DFT results

Task: estimate the PET-OMAD-S (machine-learned potential) result for AgTlI4 (I-4) (external pressure of 3 GPa).
Answer: volume 33.1 Å³ per atom

Q: What does HSE06 give for Mg2PbSiAs4 (I-4)?
A: The volume is 26.2 Å³ per atom.

Task: estimate the vdW-DF-cx result for Cu2Al3 (P-3m1) (+2% uniaxial strain along [11-20]).
Answer: volume 15.0 Å³ per atom

Task: estimate the vdW-DF-cx result for SrPd5 (P6/mmm).
Answer: volume 18.2 Å³ per atom
In experiments on it, the volume is 18.37 Å³/atom (diffraction).

Task: estimate the r²SCAN result for HfAgZn (P-6m2).
Answer: volume 17.4 Å³ per atom

Q: What does LDA give for Zr3Pt (Pm-3n)?
A: The volume is 19.0 Å³ per atom.

Q: What does HISS give for SrTi2C2 (I4/mmm)?
A: The volume is 16.5 Å³ per atom.

Task: estimate the PBEsol result for TiVPd2Si4 (P4/mmm).
Answer: volume 13.4 Å³ per atom

Q: What does r²SCAN give for AlB3P2As2 (P3m1) ((0001) biaxial strain, ε = +2%)?
A: The volume is 15.2 Å³ per atom.

Task: estimate the PET-MAD-S 1.6 (machine-learned potential) result for KTlPb2Cl6 (R3) (+2% biaxial strain in the (10-10) plane).
Answer: volume 34.0 Å³ per atom

Task: estimate the optB86b-vdW result for Bi2Te2Se (C2/m).
Answer: volume 32.7 Å³ per atom

Q: What does HSE06+D3(BJ) give for ZrMo2S8 (P-3m1)?
A: The volume is 23.7 Å³ per atom.

Q: What does LDA give for ZnSnBi2 (I-42d) (-1.5% uniaxial deformation along [001])?
A: The volume is 32.6 Å³ per atom.

Task: estimate the PET-OMat-S (machine-learned potential) result for La2GaAl2Ge (P-6m2).
Answer: volume 24.1 Å³ per atom

Q: What does HISS give for FeGa (P6/mmm) (remark: doubtful)?
A: The volume is 16.0 Å³ per atom.
When FeGa (R-3m) is measured, the volume is 13.33 Å³/atom (diffraction).

Task: estimate the r²SCAN result for ordered LaIn0.5Al0.5 (P4/mmm).
Answer: volume 29.4 Å³ per atom